Computed values

PET-OMat-S (machine-learned potential) predicts that ScInN2 in R-3m, #166 ((11-20)-plane biaxial strain: +1%) has a volume of 12 Å³/atom.
PET-MAD-S 1.6 (machine-learned potential) gives SiSn in P3m1 a volume of 27 Å³/atom.
DFT-PBEsol gives rock-salt HfN (remark: doubtful) a volume of 11 Å³/atom. In the lab, it shows a volume of 11.53 Å³/atom (diffraction).
PET-MAD-S 1.6 (machine-learned potential) predicts that LaSnPb2 in P4/mmm has a volume of 29 Å³/atom.